First-principles data

crystal  space group  case  theory  remark  result  expt.
In6NP4As  #156  -  PET-OMAD-S (machine-learned potential)  -  atomic volume 24 A^3/atom  -
BaGeN  #166  -  HSE12s  -  atomic volume 26 A^3/atom  -
Nb11Os  #71  at 3 GPa  r2SCAN+SOC  -  mean density of states in a window of roughly ±0.4 eV centred on EF 1.058 states/eV per atom  -
In3P2As  #115  -  SCAN+rVV10  -  computed minimum direct band gap 0.617 eV  -
BePb3S4  I-42m  -  HSE06  -  formation energy -0.5 eV/atom  -
Au3AsSe4  #121  -  r2SCAN  -  formation energy 0.1 eV/atom  -
Heusler TiNi2Sn  -  -  r2SCAN  -  formation energy -0.4 eV/atom  formation enthalpy = -187 kJ/mol (298 K, direct reaction calorimetry)
Ti2ZnN  #194  -  HISS  -  lowest zone-centre optic mode frequency (negative when imaginary) 89.44 cm-1  -
GaAlN2  #123  uniaxial [100] strain of +3%  SCAN0  -  computed electronic band gap 3.4 eV  -
SrRuCoAs2  #119  -  PBEsol  -  basal-plane ρλ 18.56 10⁻¹⁶ Ω m²; ρ0λ along c 21.75 10⁻¹⁶ Ω m²; Hill-averaged Poisson ratio 0.285; longitudinal wave speed cL in a polycrystal 4.554 km s⁻¹; polycrystalline shear wave velocity 2.496 km s⁻¹; Debye temperature (elastic) 313.5 K  -
In5N2PSb2  #44  -  r2SCAN+SOC  -  computed electronic band gap 0.0 eV  -
Ti3Ge  #221  -  r2SCAN+SOC  -  atomic volume 16 A^3/atom  -
Cd6SeTe3S2  #5  -  PBEsol  -  average distance from the Cd site to its 6 nearest neighbors 2.891 angstrom  -
ZrV2C2  #71  -  r2SCAN+D3(BJ)  -  mean density of states in a window of roughly ±0.2 eV centred on EF 0.354 states/eV per atom  -
BaGaAlTe4  #125  -  PET-OMat-S+D3(BJ) (machine-learned potential)  -  elastic stiffness coefficient c44 15.91 GPa; Hill-averaged Poisson ratio 0.246; longitudinal wave speed cL in a polycrystal 2.900 km s⁻¹; polycrystalline shear wave velocity 1.682 km s⁻¹; Debye temperature (elastic) 171.7 K  -
CaMg2H6  #123  +2.4% (110) biaxial strain, out-of-plane dimension fixed  HSE06  -  computed electronic band gap 3.5 eV  -
TiMo2TaSi4  #25  -  LDA  -  computed electronic band gap 0.0 eV  -
CoSi2Al6  #189  -  HISS  -  mean density of states in a window of roughly ±0.2 eV centred on EF 0.145 states/eV per atom  -
ScIn3Se4Te2  #8  -  MACE-MPA-0+D3(BJ) (machine-learned potential)  -  lowest zone-centre optic mode frequency (negative when imaginary) 28.15 cm-1  -
BaCdAl  #139  -  r2SCAN  -  density ρ 4.879 g cm⁻³; mean nearest-neighbor separation 3.064 angstrom; cell parameter a 4.670 angstrom; lattice parameter c 17.27 angstrom; average distance from the Cd site to its 4 nearest neighbors 2.833 angstrom  -
Heusler FeCo2Ge  #225  uniaxial [110] strain of +2.4%  SevenNet-0 (machine-learned potential)  without LO-TO splitting  highest-frequency Γ mode without LO–TO splitting 228 cm-1  -
Y2HfN3  #164  -  r2SCAN  without LO-TO splitting  highest-frequency Γ mode without LO–TO splitting 524 cm-1  -
ZnIn2TiO6  R3  -4.5% uniaxial strain along [0001], other dimensions held  r2SCAN  without LO-TO splitting  highest-frequency Γ mode without LO–TO splitting 701 cm-1  -
Hf2SnTiO8  #35  -  r2SCAN  -  hole effective mass (harmonic mean over directions) 1.919 mₑ  -
Ba2Cd4P2SbAs  #107  -  r2SCAN  -  density ρ 5.212 g cm⁻³; mean nearest-neighbor separation 2.790 angstrom; cell parameter a 6.489 angstrom; lattice parameter c 14.88 angstrom; average distance from the Cd site to its 2 nearest neighbors 2.616 angstrom  -
SrMgTi2O6  Fm-3m  -  PBEsol  -  average high-frequency dielectric constant 6.405; directionally averaged long-wavelength refractive index 2.531; double refraction (ne − no) 0.000  -
AlNbO4  C2/c  -  PBEsol  -  average distance from the Al site to its 8 nearest neighbors 2.206 angstrom  -
HgZnSe2  #33  -  MACE-MPA-0 (machine-learned potential)  -  Debye temperature (elastic) 183.2 K  -
ZnSn5  #65  -  AM05  -  formation energy 0.0 eV/atom  -
Cs2ThSnS4  P2/m  -  r2SCAN  -  average high-frequency dielectric constant 5.458; directionally averaged long-wavelength refractive index 2.336  -
KNaCu2Se2  #164  -  PBEsol  -  incompressibility 42 GPa  -
B5N3P2  Imm2  -  PET-OMAD-S (machine-learned potential)  -  formation energy -0.6 eV/atom  -